Computed values

Crystal; Space group; Case; Functional; Calculated largest eigenvalue gap in the neighborhood of the Fermi level [eV]; Calculated energy gap between occupied and unoccupied states [eV]; experiment
Sn3SSe5; P3m1; -; PBE0@PBE; 1.806; 1.806; Sn3SSe5 (alloy, P-3m1): optical gap 1.41 eV (300 K, piezoreflectance)
monoclinic GaTe; -; neutral Ga_{Te} (site 2 of 3), 36 atoms per supercell; r²SCAN; 0.520; 0.000; undoped GaTe (layered, C2/m): band gap 1.8 eV (0 K)
In6AlP2As5; P1; neutral V_{In} (site 6 of 6), 28 atoms per supercell; B3LYP; 0.554; 0.000; -
YScInN3; P3m1; neutral Sc_{In}, 24 atoms per supercell; r2SCANh; 2.022; 2.022; -